Computed values

compound, symmetry, system, experimental value, theory, remark, result
SnGe2, I4_1/amd, "(001) facet, 13.5-Å-thick slab passivated with hydrogen", -, DFT-r2SCAN, -, computed band gap 0.50 eV
copper cobaltite spinel, -, "neutral F_i defect, 28-site supercell", -, DFT-r2SCAN, -, density of states within about 0.4 eV of the Fermi level 0.541 states/eV per atom; spin polarisation near the Fermi level -40.31 %; net spin moment of the cell 2.998 μB; largest spin moment on one atom 0.434 μB
ScRhPtSn, I-4m2, "(100) surface, 4.2 Å film", -, DFT (LDA), -, density of states within about 0.2 eV of the Fermi level 0.492 states/eV per atom
TaPtNiCu, I-4m2, -, -, SevenNet-0 (machine-learned potential), without LO-TO splitting, highest zone-center phonon 204 cm⁻¹
YRhAl4Ge2, R-3m, "(11-20) facet, slab thickness = 8.2 Å", -, PET-OMAD-S (machine-learned potential), -, surface energy 1.33 J/m²
TiCoAl, I4mm, -, -, HISS, -, density of states within about 0.2 eV of the Fermi level 0.584 states/eV per atom; mean Fermi velocity 3.049 10⁵ m/s
corundum-type indium oxide, R-3c, "(11-20) facet, slab thickness = 11.0 Å", In2O3 (Ia-3): ionisation energy = 8.15 eV, DFT-HSE06, -, ionization energy 7.55 eV
TaFe2Pt, I-4m2, -, -, DFT-PBEsol, -, density of states within about 0.2 eV of the Fermi level 0.828 states/eV per atom; mean Fermi velocity 2.984 10⁵ m/s; spin polarisation near the Fermi level -49.78 %; shear modulus (Hill average) 78.42 GPa; Young's modulus (Hill average) 211.8 GPa; elastic constant C11 282.2 GPa
NaLiBa2Nb4O12, I4/mmm, -, -, PBEsol+DMFT, -, largest lasting moment of a d shell in the paramagnet 0.100 μB; largest instantaneous moment of a d shell 1.423 μB; mass enhancement of the quasiparticles 1.147
beta-mercury sulfide, -, "Zr_Hg defect, with 12.5% zirconium", "HgS (F-43m): optical gap = 0.54 eV (film, absorption edge from transmission and reflection)", DFT-HSE06, -, computed widest gap near the Fermi level 0.627 eV
SrAg5In, I-4m2, -, -, DFT-r2SCAN, -, formation energy -0.20 eV per atom
In2Au2Sn, P-3m1, "Cu_Au defect, substitution level 1/12", -, DFT-r2SCAN, -, density of states within about 0.4 eV of the Fermi level 0.408 states/eV per atom
Sc5GeS5, C2/m, "(100) facet, slab thickness = 11.0 Å", -, DFT-HSE06, -, computed band gap 0.00 eV
Ca2Ni, Cmcm, -, -, DFT-r2SCAN, -, volume 28.3 Å³ per atom
CaCuO2, P4/mmm, "P substituting for O, 1 in 16", -, DFT-r2SCAN, -, density of states within about 0.4 eV of the Fermi level 0.279 states/eV per atom
MgNiO3, Pnma, "(001) facet, slab thickness = 9.7 Å", -, DFT (LDA), -, work function 6.31 eV
BaCu4P2, R-3m, "Pb_Cu defect (6-fold site), substitution level 1/16", -, DFT-HSE06, -, density of states within about 0.4 eV of the Fermi level 0.137 states/eV per atom
HfZr2AlN, Cmcm, -, -, PET-OMAD-S (machine-learned potential), -, shear modulus (Hill average) 76.88 GPa; Young's modulus (Hill average) 192.2 GPa; highest zone-centre vibration of the computed cell 528.4 cm⁻¹; energy of mixing from Hf3AlN and Zr3AlN in the Cmcm structure 2.860 meV/atom; Poisson's ratio (Hill average) 0.250; longitudinal speed of sound in a polycrystal 5.398 km/s
Y2RhPd, P4/mmm, "neutral V_Pd defect, 32-site supercell", -, r2SCAN+SOC, -, density of states within about 0.4 eV of the Fermi level 0.552 states/eV per atom
Pt2BiTe3, P-3m1, "Sb substituting for Bi, 1 in 6", -, r2SCAN+D3(BJ)+SOC, doubtful: it includes the strain energy of another functional's geometry, substitution energy -0.06 eV
YMn2Ge2, I4/mmm, "(100) facet, slab thickness = 3.9 Å", -, DFT-PBEsol, -, mean distance to the nearest neighbour 2.491 Å; distance between the film's outermost nuclei 2.648 Å; shortest distance between two atoms 2.381 Å
BaSn3, I4/mmm, -, -, DFT-PBEsol, -, elastic constant C33 67.12 GPa; elastic constant C44 27.91 GPa; Poisson's ratio (Hill average) 0.241; longitudinal speed of sound in a polycrystal 3.327 km/s; transverse speed of sound in a polycrystal 1.943 km/s; elastic Debye temperature 206.0 K
Pb2HfTiO6, Cm, "neutral V_O defect (site 1 of 4), relative to the pure elements, supercell of 30 atoms", -, BLYP, doubtful: it includes the strain energy of another functional's geometry, formation energy 4.66 eV
TaRhP, Pnma, "(010) facet, slab thickness = 5.6 Å", -, r2SCAN+SOC, doubtful: it includes the strain energy of another functional's geometry, surface energy 2.23 J/m²